AlSb [F-43m], +1.6% biaxial strain in the (110) plane by DFT (PBEsol) => computed band gap 1.0 eV [measured: unstrained AlSb (zincblende, F-43m): band gap 1.63 eV]
Mg4NiRh [Cmmm], -2% biaxial strain in the (010) plane by r2SCAN meta-GGA => computed band gap 0.0 eV
YRu$_{2}$Ge$_{2}$ (yttrium ruthenium germanide) [I4/mmm], on the lattice of CaRu2Ge2 by HSE06 hybrid DFT => computed band gap 0.0 eV
Ca$_{5}$As$_{8}$ (calcium arsenide) [C2/m] by DSH => computed band gap 1.3 eV
CsScO$_{2}$ (cesium scandium oxide) [P4/nmm], on the lattice of RbScO2 by DFT-LDA => computed band gap 3.2 eV
TiO2-II [Pbcn], +2.4% uniaxial strain along [010] by r2SCAN meta-GGA => computed band gap 3.0 eV [measured: TiO2 (Pbcn): band gap 3.18 eV (powder, nanostructure, valence-loss EELS and UV-VIS diffuse reflectance)]
SrZnSi$_{2}$N$_{4}$ [I$\bar{4}$] by HSE06 hybrid DFT => computed band gap 3.1 eV
MoWV4 [F-43m] by LDA+SOC => computed band gap 0.0 eV
BaLa intermetallic [P$\bar{6}$m2] by GAM => computed band gap 0.0 eV
SrInS2Cl [C2/m], on the lattice of SrBiS2Cl by evGW0@r²SCAN => computed band gap 2.8 eV
In$_{3}$Al$_{2}$P$_{4}$Sb [Imm2] by DSH+SOC => computed band gap 1.2 eV
RhCu$_{2}$Al intermetallic [F$\bar{4}$3m] by r2SCAN meta-GGA => computed band gap 0.0 eV
ordered ZnS$_{0.8}$Te$_{0.2}$ [R3m] by PBE0 => computed band gap 1.8 eV
Ag$_{2}$Al$_{2}$S$_{3}$Se [C2] by HSE06 hybrid DFT => computed band gap 2.9 eV
Rb$_{2}$SO$_{2}$F$_{4}$ [I4/mmm] by HSE06 hybrid DFT => computed band gap 6.5 eV
Rh$_{3}$Ir intermetallic [Pm$\bar{3}$m], +1.5% uniaxial strain along [001] by HSE06 hybrid DFT => computed band gap 0.0 eV
Tl2HgSiSe4 [I-42m], +1.5% biaxial strain in the (100) plane by TASK => computed band gap 2.0 eV
Pt$_{4}$AlGa$_{3}$Ge$_{4}$ (platinum aluminum gallium germanide) [P$\bar{4}$3m], +1% uniaxial strain along [001] by HSE06 hybrid DFT => computed band gap 0.0 eV
Pd$_{2}$AuAl$_{3}$ intermetallic [P4/mmm] by HSE12s => computed band gap 0.0 eV
CaCdSe2 [R-3m] by PBE0 => computed band gap 3.2 eV
1T-VSe2 [P-3m1], +1.5% shear strain between [1-100] and [11-20] by LDA (VWN) => computed band gap 0.0 eV
SrCu$_{2}$O$_{2}$ (strontium copper oxide) [I4$_{1}$/amd] by WC => computed band gap 1.8 eV [measured: band gap 3.3 eV]
θ-alumina [C2/m] by DD-PBE0 => computed band gap 8.0 eV [measured: band gap 7.4 eV (θ)]
BeCdSn$_{2}$Bi$_{4}$ intermetallic [I$\bar{4}$] by HSE06 hybrid DFT => computed band gap 0.0 eV